Calculated properties

- Ru2Sc3Si3 in Cmcm, orthorhombic: r2SCAN meta-GGA mean E_vac for a set of vacancies 2.66 eV
- copper metasilicate(100) slab in P2/m, monoclinic: r2SCAN+U VBM depth below vacuum 6.7 eV
- Ge2S3 in Pnma, orthorhombic: r2SCAN+rVV10 net magnetic moment μ 0.0 μ_B/atom
- CuS8V4 in F-43m, cubic: r2SCAN meta-GGA net magnetic moment μ 0.4 μ_B/atom
- CsSbSe2 in P2_1/c, monoclinic: r2SCAN meta-GGA average volume per atom 38 A^3/atom
- BiNiO(AsO4) in P-1: HSE06 hybrid DFT largest atomic magnetic moment 1.73 Bohr magnetons, volume magnetization μ0M 0.00 T, energy by which FM order is favored over the best competing order -3 meV per magnetic atom
- Ge4Re25 in I-43m, cubic: r2SCAN meta-GGA E_f 0.1 eV per atom
- C4RhY3 in C2/m, monoclinic: r2SCAN+rVV10 average volume per atom 15 A^3/atom
- TaMo2Te5I in Pmmn, orbitals: I Mo Ta Te: r2SCAN+rVV10 E_exfol 23.3 meV/Å^2, I s-projected share of the highest occupied states of the isolated monolayer 0.00 %, I p contribution to the monolayer valence band maximum 2 %, Mo s-projected share of the highest occupied states of the isolated monolayer 0.00 %, Mo-d weight at the VBM (freestanding layer) 54 %, Ta s-projected share of the highest occupied states of the isolated monolayer 0.00 %
- Al2GeSb2SiO12 in Cmm2, (010) surface: r2SCAN+rVV10 ionisation potential from a semi-local functional 8.21 eV, electron affinity Eea calculated with a semilocal XC functional 5.11 eV
- MgN2Zn2 in P-3m1, trigonal: r2SCANh calculated lowest direct bandgap 1.40 eV, mass per unit volume 5.63 g/cm3, energy relative to the most stable decomposition products 34 meV per atom
- Zr8Ge2C7 in P-3m1: r2SCAN meta-GGA E_f -0.9 eV per atom
- CoFeGeSiTaW(11-1) slab in P1, triclinic, no spin: r2SCAN meta-GGA (remark: may be polar) γ_surf 2.7 J/m^2
- europium titanate in I4/mcm, tetragonal: r2SCAN meta-GGA largest atomic magnetic moment 6.59 Bohr magnetons, volume magnetization μ0M 0.00 T, energy by which FM order is favored over the best competing order -5 meV per magnetic atom; vs experimental value: saturation moment per atom = 1.386 μB (powder, in a saturating field, 1.3 K, saturation magnetisation above 1.4 T)
- Cd2Cr3IrS8(01-15) slab in R-3m, rhombohedral: r2SCAN meta-GGA (remark: may be polar) γ_surf 1.0 J/m^2
- NdNiSb2 in P4/nmm, tetragonal: r2SCAN meta-GGA average volume per atom 24 A^3/atom
- Au2C2TaTi2 in R-3m, rhombohedral: r2SCAN meta-GGA G 80 GPa, Young modulus 211 GPa
- ClCu6O8Y in Fm-3m, cubic: r2SCAN meta-GGA K0 157 GPa
- FeO5Re in C2/c, monoclinic: r2SCAN+U+rVV10 K0 29 GPa
- PbCd4Al12S21 in Fmm2: r2SCAN+rVV10 mass per unit volume 3.21 g/cm3, energy of cohesion 4.21 eV per atom
- O48Sn15TaTcZr7 in P1, triclinic: r2SCAN meta-GGA K0 196 GPa
- InSbTeZn in Pmn2_1, orthorhombic: r2SCAN+rVV10 average volume per atom 31 A^3/atom
- Al2CaO6Th in P2_1/m, monoclinic: G₀W₀@r2SCAN calculated Eg,dir − Eg (G0W0, no excitonic effects) 0.09 eV
- FHf2MgN3(0001) slab in R-3m, rhombohedral: band alignment in G0W0 (on r2SCAN's bands) IP (G0W0) 5.16 eV, G0W0 electron affinity of the most stable surface 2.76 eV